{"compound": "rock-salt ZnO", "space_group": "Fm-3m, cubic", "method": "PBEsol+D3(BJ)", "average volume per atom [Å3/atom]": 9.5, "measured": "ZnO (P63mc): volume = 11.80 Å³/atom (diffraction)"}
{"compound": "Fe2Co2NiPt3", "space_group": "I4mm, tetragonal", "method": "PET-OMat-S (machine-learned potential)", "average volume per atom [Å3/atom]": 13.0}
{"compound": "Hf3ZrMn8", "space_group": "P3m1, trigonal", "method": "PBEsol", "average volume per atom [Å3/atom]": 13.6}
{"compound": "HfTi2VO8", "space_group": "Cm, monoclinic", "method": "r²SCAN", "average volume per atom [Å3/atom]": 12.5}
{"compound": "MgZn5Al4N8", "space_group": "C2, monoclinic", "method": "PBEsol", "average volume per atom [Å3/atom]": 12.6}
{"compound": "rock-salt HfN", "space_group": "Fm-3m, cubic", "method": "r²SCAN", "average volume per atom [Å3/atom]": 11.6, "measured": "volume = 11.53 Å³/atom (diffraction)"}
{"compound": "CsPbCl2F", "space_group": "Cmmm, orthorhombic", "method": "PET-MAD-S 1.6 (machine-learned potential)", "average volume per atom [Å3/atom]": 31.2}
{"compound": "Ta2Nb2CN3", "space_group": "Cmm2, orthorhombic", "method": "PBE", "average volume per atom [Å3/atom]": 11.1}